Simulation summary

compound & symmetry & system & experiment & theory & remark & result \\
\hline
Zn2CdTeO6 & R3 & - & - & r2SCAN+D4 & - & electron band mass 0.25 m₀ \\
Heusler MgNi2Sb & - & - & - & DFT (PBEsol) & - & softest optical mode frequency at q = 0 (negative if unstable) 107.1 1/cm \\
Bi2TaNbO8 & P2 & - & - & optPBE-vdW & - & m_h* (harmonic average over directions) 0.892 m₀; shear modulus (VRH average) 49.97 GPa; VRH-averaged elastic modulus E 130.3 GPa; highest Γ-point phonon frequency of the simulation cell 730.6 1/cm; mixing energy relative to BiNbO4 and BiTaO4 in the P2/c structure 0.434 meV/atom; Poisson's ratio (Voigt–Reuss–Hill average) 0.304 \\
Ba3SeO6 & R-3 & - & - & r2SCAN+rVV10 & - & volume 15.6 Å³ per atom \\
InGa2P3 & Cmc21 & +1.2% (100) biaxial strain & - & DFT (PBEsol) & doubtful & mean electronic dielectric constant ε_∞ 10.80; n_avg (long-wavelength limit, mean over directions) 3.287 \\
B2 ruthenium aluminide & Pm-3m & -4.5% uniaxial deformation along [111] & unstrained RuAl (Pm-3m): volume = 13.39 Å³/atom (diffraction) & CHGNet 0.3.0 (machine-learned potential) & - & volume 13.3 Å³ per atom \\
CeScSi & I4/mmm & -1% (001) biaxial strain & unstrained CeScSi (I4/mmm): volume = 24.26 Å³/atom (diffraction) & hybrid DFT (HSE06) & doubtful & volume 24.5 Å³ per atom \\
Be2CdS2Se & Cmc21 & - & - & PET-OMat-S (machine-learned potential) & - & incompressibility 72 GPa \\
Ta2Ni & Fmmm & - & - & DFT (PBEsol) & without LO-TO splitting & ω_max(Γ) 228 1/cm \\
Ca2OsO6 & P-3 & keeping the Sr2OsO6 lattice & - & DFT (PBEsol) & - & softest optical mode frequency at q = 0 (negative if unstable) 95.15 1/cm \\
SnGeN2 & I-42d & keeping the ZnGeN2 lattice & - & WC & - & DOS within ~0.2 eV of E_F 0.269 states/eV per atom \\
In4SiO8 & C2/m & - & - & hybrid DFT (HSE06) & - & formation energy from the elements -1.71 eV per atom \\
TiAg2Al3 & Pm & keeping the TiCu2Al3 lattice & - & r2SCAN+SOC & - & DOS within ~0.2 eV of E_F 0.322 states/eV per atom \\
Ti3NiN & Cmcm & on the lattice of Zr3NiN & - & PET-OMat-S (machine-learned potential) & without LO-TO splitting & ω_max(Γ) 388 1/cm \\
Zr3PdAu5Al3 & Imm2 & - & - & AM05 & doubtful: it includes the strain energy of another functional's geometry & mixing energy relative to ZrAu2Al and ZrPd2Al in the Fm-3m structure -10.68 meV/atom \\
Ag2CdSiSe3Te & Cm & +1.5% biaxial strain in the (100) plane & - & hybrid DFT (HSE06) & without LO-TO splitting & ω_max(Γ) 401 1/cm \\